Simulation summary

formula, symmetry, system, lab value, method, remark, result
Pd₃Au₂Ga₂, "C2/m, no. 12", uniaxially strained by -2% along [001], -, DFT-HSE06, -, calculated energy band gap 0.00 eV
InB₃NP₃, "Pm, no. 6", pressure: 3 GPa, -, DFT-r2SCAN, -, density of states N(E) averaged over approximately E_F ± 0.2 eV 0.182 states/eV per atom
Cs₂Cu₂CrTe₄, "C2/m, no. 12", -, -, DFT-PBEsol, -, net magnetic moment μ 0.31 μB per atom
TaTi₅C₄, "P3m1, no. 156", -, -, r²SCAN+D3(BJ)-ATM, -, net magnetic moment μ 0.10 μB per atom
B2 RuGa, -, (001)-plane biaxial strain: +1.5%, -, optB88-vdW, -, softest optical mode frequency at q = 0 (negative if unstable) 196.9 cm^-1
Ga2AlP3, Cm, "+2% biaxial strain in the (010) plane, other dimensions held", -, PBE0@PBE, -, calculated direct band gap 2.841 eV
Co3Pt, P-6m2, -, -, PBEsol+DMFT, -, largest long-lived d-shell local moment in the paramagnetic state 1.008 Bohr magnetons; largest instantaneous d-shell magnetic moment 1.692 Bohr magnetons; m*/m_band 2.473
V₂MoO₈, "P1, no. 1", Cm-ordered, V2MoO8 (Cmm2): volume 13.18 Å³/atom (diffraction), DFT-r2SCAN, -, volume 12.9 Å3/atom
VSn2, Fddd, -, volume 20.24 Å³/atom (diffraction), MACE-MPA-0 (machine-learned potential), -, volume 20.4 Å3/atom
YbH₄As₂, "I4₁/amd, no. 141", -, -, DFT-PBEsol, -, volume 16.7 Å3/atom
ZrV2S, Cmcm, -, -, DFT-PBEsol, -, θ_D from the mean sound velocity 552.8 K
C₂₈H₂₂O₂S₄, "P2₁/c, no. 14", pressure: 0.5 GPa, "C28H22O2S4 (P21/c) at ambient pressure: volume 10.96 Å³/atom (173 K, diffraction)", HSE06+D3(BJ), doubtful: the cell isn't fully relaxed, volume 10.2 Å3/atom
Mg3RuPd2InPb2, Amm2, on the lattice of Mg3RuPd2InGe2, -, DFT-HSE06, doubtful, density of states N(E) averaged over approximately E_F ± 0.2 eV 0.327 states/eV per atom
Sr₃PbSn₂O₉, "P3̄m1, no. 164", -, -, MS-PBEl, -, E_f -1.95 eV/atom
WTiSn₂Se₈, "C2/m, no. 12", -, -, PET-OMAD-S (machine-learned potential), -, E_f -0.49 eV/atom
SrHOCl, "P6₃mc, no. 186", (112̄0)-plane biaxial strain: +1.5%, -, DFT-PBEsol, -, E_strained − E_unstrained 1.415 meV per atom; average in-plane stress (σ_xx + σ_yy)/2 (tensile > 0) 0.966 GPa
MgPd5Ag2, I4/mmm, -, -, DFT-r2SCAN, -, bulk modulus K 141 GPa
Ca₂BiTaO₆, "Fm3̄m, no. 225", -, -, DFT-HSE06, -, calculated direct band gap 2.931 eV; direction-averaged hole mass m_h (harmonic mean) 0.338 mₑ
ZrV2CrC4, R3m, -, -, DFT-r2SCAN, -, density of states N(E) averaged over approximately E_F ± 0.2 eV 0.379 states/eV per atom; spin polarisation in the vicinity of the Fermi level 4.37 %; maximum local spin moment 2.242 Bohr magnetons
1T-TiS₂, -, "uniaxial ε_[0001] = +2%, ε_⊥ = 0", -, r²SCAN+D3(BJ), -, "E_strained − E_unstrained 0.569 meV per atom; uniaxial stress (+ tensile, − compressive) 0.818 GPa"
TaNi₆Si, "P4/mmm, no. 123", at the lattice parameters of TaNi₆Ga, -, DFT-r2SCAN, -, mean nearest-neighbor separation 2.498 Å; average Si-site bond length (12 nearest neighbors) 2.504 Å
CoCu6, R-3, -, -, DFT-r2SCAN, -, net magnetic moment μ 0.27 μB per atom
Pb₃MgS₄, "P4/mmm, no. 123", -, -, SCAN0, -, calculated energy band gap 1.70 eV
Ba₂GeO₄, "P2₁/c, no. 14", -, -, SevenNet-0 (machine-learned potential), -, E_f -2.52 eV/atom
BeP₂, "P2₁/c, no. 14", pressure: 5 GPa, -, DFT-PBEsol, -, direction-averaged hole mass m_h (harmonic mean) 0.391 mₑ
CdAg₃, "P6₃/mmc, no. 194", (0001)-plane biaxial strain: +1.5%, -, vdW-DF, -, density of states N(E) averaged over approximately E_F ± 0.2 eV 0.263 states/eV per atom
Ti₂InN, "R3m, no. 160", -, -, optPBE-vdW, -, density of states N(E) averaged over approximately E_F ± 0.2 eV 0.628 states/eV per atom; mean magnitude of the group velocity on the Fermi surface 2.455 10⁵ m/s
Ba₉Te₂SeC₉, "P6̄2m, no. 189", -, -, DD-PBE0, -, calculated energy band gap 1.60 eV
CsCoCl3, P63/mmc, -, "ordered moment 3.11 μB (single crystal, for Co, neutron diffraction)", HSE03, -, maximum local spin moment 2.670 Bohr magnetons
VSn, "P2₁3, no. 198", at the lattice parameters of VGe, -, PET-OMat-S (machine-learned potential), -, VRH shear modulus G 70.30 GPa; Hill Young's modulus E_H 195.3 GPa; elastic stiffness constant C11 435.2 GPa; elastic stiffness constant C12 222.4 GPa; elastic stiffness constant C44 52.95 GPa; Poisson's ratio from the Hill-averaged bulk and shear moduli 0.389
Sr2Ag2PSb, P-6m2, -, -, DFT-r2SCAN, -, cell length a 4.614 Å; unit cell dimension c 8.483 Å; ρ 5.772 g cm⁻³; mean nearest-neighbor separation 2.890 Å; smallest first-neighbour distance of phosphorus 2.664 Å; distance from P to its farthest first-shell neighbor 2.664 Å
Ag3TlHfS4, P-43m, -, -, DFT-r2SCAN, -, bulk modulus K 37 GPa